Calculated properties

formula  space group  lab value  method  result
dolomite calcium magnesium carbonate  R$\bar{3}$, no. 148  a = 4.807, c = 16.002 Å (dolomite, 297 K)  PBE0  a 4.808 Å; c-axis lattice parameter 16.078 Å
alpha-AgGaO2  R-3m  a = 2.989, c = 18.534 Å (3-layer polytype, powder)  LAK  a 3.034 Å; c-axis lattice parameter 18.854 Å
orthorhombic yttrium orthoferrite  -  a = 5.588, b = 7.595, c = 5.274 Å (diffraction, on the paper's own axes)  BLYP  a 5.704 Å; unit-cell parameter b 7.741 Å; c-axis lattice parameter 5.344 Å
CsLaP$_{4}$O$_{12}$  P2$_{1}$, no. 4  -  revTPSS  a 7.291 Å; unit-cell parameter b 9.381 Å; c-axis lattice parameter 8.957 Å; ∠(a, c) 99.35 degrees
C40 vanadium disilicide  P6$_{4}$22, no. 181  a = 4.562 Å (hexagonal)  HSE06  a 4.515 Å; c-axis lattice parameter 6.317 Å
Mn$_{3}$B$_{4}$  Immm, no. 71  a = 2.96, b = 3.032, c = 12.86 Å (diffraction, on the paper's own axes)  AM05  a 2.930 Å; unit-cell parameter b 2.917 Å; c-axis lattice parameter 12.556 Å
SrGeO3  Pm-3m  -  HSE06+D3  a 3.765 Å
rhombohedral bismuth(III) selenide  R$\bar{3}$m, no. 166  a = 4.156, c = 28.736 Å (powder X-ray diffraction)  PBE  a 4.190 Å; c-axis lattice parameter 31.489 Å
ZnSc$_{2}$S$_{4}$ thiospinel  -  a = 10.483 Å (spinel)  vdW-DF2  a 10.740 Å
wurtzite silver(I) iodide  -  a = 4.596, c = 7.5 Å (iodargyrite, zincite type, 298 K, X-ray diffraction)  r2SCAN+D3  a 4.611 Å; c-axis lattice parameter 7.550 Å
Hf$_{3}$Ge$_{2}$  P4/mbm, no. 127  a = 7.06, c = 3.72 Å (U3Si2 type)  r2SCAN+rVV10  a 7.096 Å; c-axis lattice parameter 3.687 Å
rock-salt RbCl  Fm-3m  a = 6.58 Å  r²SCAN  a 6.631 Å